DFT results

With GGA-PBEsol, we obtain for Ag2CuAl in P2/m a volume of 14.9 Å³/atom.

With PET-OMat-S (machine-learned potential), we obtain for RhCo in R-3m a volume of 12.7 Å³/atom.

With r²SCAN, we obtain for 8H-zinc sulfide ((0001)-plane biaxial strain: -0.8%) a volume of 19.3 Å³/atom. When unstrained ZnS (8-layer polytype, P63mc) is measured, the volume is 19.71 Å³/atom (diffraction).

With GGA-PBEsol, we obtain for TiCo4Al in F-43m a volume of 11.5 Å³/atom.

Calculations on aluminum nitride (ε_[11-20] = -2.4%, uniaxial) with MEAM (force field) yield a volume of 10.4 Å³/atom. In experiments on unstrained AlN (P63mc), the volume is 10.43 Å³/atom (diffraction).

With GGA-PBEsol, we obtain for CuZr in R-3m a volume of 17.4 Å³/atom.

With GGA-PBEsol, we obtain for LiAg7 in Fm-3m a volume of 16.4 Å³/atom.

With PET-OMAD-S (machine-learned potential), we obtain for ScNbO4 in P-4m2 (at 10 GPa) a volume of 9.9 Å³/atom.

With GGA-PBEsol, we obtain for NbMoN2 in P-3m1 a volume of 10.2 Å³/atom.

With MACE-MPA-0 (machine-learned potential), we obtain for BaSrHf2O6 in P4/nbm a volume of 14.4 Å³/atom.

With GGA-PBE, we obtain for ZrCuHg2 in F-43m ((001)-plane biaxial strain: +3%) a volume of 19.5 Å³/atom. When unstrained ZrCuHg2 (F-43m) is measured, the volume is 21.07 Å³/atom (diffraction).

Calculations on InAlPAs in Pmm2 with PET-OMat-S (machine-learned potential) yield a volume of 24.8 Å³/atom.

Calculations on AuAl4 in Ccce with PET-OMat-S (machine-learned potential) yield a volume of 18.3 Å³/atom.

Calculations on HoCrB4 in Pbam with GGA-PBE yield a volume of 9.7 Å³/atom.

Calculations on hcp copper with MACE-MPA-0 (machine-learned potential) yield a volume of 12.0 Å³/atom. In experiments on Cu (Fm-3m), the volume is 11.81 Å³/atom (diffraction).

With PET-OMat-S (machine-learned potential), we obtain for CdBe4SSe4 in Imm2 a volume of 18.9 Å³/atom.

Calculations on Cu5CdO6 in Cm with MACE-MPA-0 (machine-learned potential) yield a volume of 12.4 Å³/atom.

With DFT-LDA, we obtain for Ti2InN MAX phase a volume of 13.7 Å³/atom.

Calculations on manganese antimonide in F-43m with GGA-PBEsol yield a volume of 28.0 Å³/atom. As measured, MnSb (P63/mmc) has a volume of 21.42 Å³/atom (diffraction).

Calculations on Y2Ni3PCl in R3m (+1% uniaxial strain along [0001]) with GGA-PBE yield a volume of 17.7 Å³/atom.

With r²SCAN, we obtain for cotunnite (lead chloride) in Pnma (ε_[100] = +0.8%, uniaxial) a volume of 26.8 Å³/atom. Experiment gives unstrained PbCl2 (Pnma) a volume of 25.91 Å³/atom (diffraction).

Calculations on Hf3Nb3C4 in P3m1 with DFT-LDA yield a volume of 13.6 Å³/atom.

Calculations on FeCo3Ni2 in P3m1 with EAM (force field) yield a volume of 11.1 Å³/atom.

With GGA-PBE, we obtain for TiMoN2 in R-3m a volume of 9.8 Å³/atom.

Calculations on InBN2 in Pmm2 with r2SCAN+rVV10 yield a volume of 12.3 Å³/atom.

Calculations on spinel cadmium aluminate in Fd-3m (ε_[001] = +1.6%, uniaxial) with GGA-PBEsol yield a volume of 10.6 Å³/atom.

With PET-MAD-S 1.6 (machine-learned potential), we obtain for Si3N4 in P63/m (at 20 GPa, started as P63/m) a volume of 9.7 Å³/atom. As measured, Si3N4 (P63/m) at ambient pressure has a volume of 10.42 Å³/atom (diffraction).

With EAM (force field), we obtain for C14 Laves phase TiFe2 in P63/mmc ((0001)-plane biaxial strain: -2.4%) a volume of 12.9 Å³/atom. As measured, unstrained TiFe2 (P63/mmc) has a volume of 13.00 Å³/atom (diffraction).

Calculations on CuSn4 in Ccce ((001)-plane biaxial strain: -2%) with RPBE yield a volume of 25.3 Å³/atom.

With GGA-PBEsol, we obtain for Ba2TiSnO6 in P4/mmm ((100)-plane biaxial strain: +1%) a volume of 13.5 Å³/atom.

With GGA-PBEsol, we obtain for NbW6 in Fmmm (ε_[100] = -3%, uniaxial) a volume of 15.7 Å³/atom.

Calculations on NiAl in Pnma with PET-OMat-S (machine-learned potential) yield a volume of 12.2 Å³/atom. As measured, NiAl (Pm-3m) has a volume of 11.96 Å³/atom (diffraction).